Computed values

In₄Co₂Sc₅ (space group Pbam) by GGA-PBE => cell length a 7.572 Å, length of lattice vector b 17.30 Å, cell parameter along the c axis 3.351 Å; vs measured: a = 7.594, b = 17.34, c = 3.313 Å (single crystal, 296 K, single-crystal X-ray diffraction, on the paper's own axes)
SnPdPtSi (space group Pmc2₁) by RPBE => heat of formation -0.43 eV/atom
galena (PbS) (space group Fm-3m) by r²SCAN => Poisson's ratio (Voigt–Reuss–Hill average) 0.266, speed of sound (longitudinal, polycrystalline) 3.742 km/s, transverse sound velocity vt of the polycrystalline aggregate 2.112 km/s, ΘD (elastic) 234.8 K; vs measured: Poisson's ratio 0.267 (isotropic-solid value), longitudinal speed of sound 3460 m/s (NaCl type), transverse speed of sound 1900 m/s (300 K, ultrasonic pulse-echo), Debye temperature 229 K (from elastic constants)
As₄SeO (space group Pc), at 3 GPa by DFT-LDA => average volume per atom 17.9 Å^3/atom